PBEsol run on InScO3 [R3c], -0.5% equibiaxial strain in (10-10) finished: volume per atom = 12 A^3/atom
r2SCAN run on MoW2HfN4 [P-3m1], +2.4% equibiaxial strain in (11-20) finished: volume per atom = 11 A^3/atom
optB88-vdW run on Mo2WS6 [Cm] finished: volume per atom = 18 A^3/atom
PBEsol run on cubic perovskite SnBaO3, initial space group Amm2 finished: volume per atom = 14 A^3/atom [measured: volume = 13.87 Å³/atom (diffraction)]
PBEsol run on SnPbTe2 [P4/mmm] finished: volume per atom = 32 A^3/atom
PBE run on Y6ScInN8 [P2/m], +1% biaxial strain in the (001) plane finished: volume per atom = 14 A^3/atom
PBE run on NiCoSi2 [Pmc21], +3% equibiaxial strain in (010) finished: volume per atom = 12 A^3/atom
r²SCAN+rVV10 run on SnWSe4 [P3m1], at 4 GPa finished: volume per atom = 22 A^3/atom
PBEsol run on FeCu6GeS8 [F-43m], at p = 10 GPa finished: volume per atom = 16 A^3/atom
PBEsol run on CsH2PO4 [P21] finished: volume per atom = 14 A^3/atom [measured: volume = 14.64 Å³/atom (diffraction)]
PET-OMat-S (machine-learned potential) run on Al2GaRu2Pt [Cmmm], at p = 10 GPa finished: volume per atom = 13 A^3/atom
PET-OMAD-S (machine-learned potential) run on 4H-GeC finished: volume per atom = 12 A^3/atom